* CdPb2I6 (space group P-31m, no. 162): PET-OMAD-S+D3(BJ) (machine-learned potential) softest optical mode frequency at q = 0 (negative if unstable) 11.67 1/cm
* TaRb2FrTe4 (space group I-42m, no. 121), V_Rb^0, 32 atoms per supercell: HSE06 calculated maximum gap around the Fermi energy 2.069 eV, calculated energy separation between the highest filled and lowest empty states 0.000 eV
* W4NbTa (space group P-3m1, no. 164), (11-20) slab, film thickness 4.5 Å: HSE06 near-Fermi-level density of states (DOS, window half-width ≈ 0.2 eV) 0.720 states/eV per atom
* Al8NbHf3 (space group R3m, no. 160), V_Al^0 (site 2 of 4), 48 atoms per supercell: r2SCAN+SOC near-Fermi-level density of states (DOS, window half-width ≈ 0.4 eV) 0.329 states/eV per atom
* KHI2 (space group I4/mcm, no. 140): PBEsol0 bulk modulus B0 11 GPa
* BiMnSe3 (space group P21/m), (010) surface, 12.7 Å film: PBEsol γ_surf 0.33 J m⁻²
* CmCl3 (space group P63/m, no. 176), (0001) slab, film thickness 6.2 Å: r2SCAN CBM depth below vacuum 4.03 eV
* Ru2SrO6 (space group P-31m, no. 162): B1WC (remark: doubtful) calculated maximum gap around the Fermi energy 0.529 eV, calculated energy separation between the highest filled and lowest empty states 0.529 eV [experimental value: band gap = 0.4 eV (single crystal, 10 K, Ru L3 RIXS)]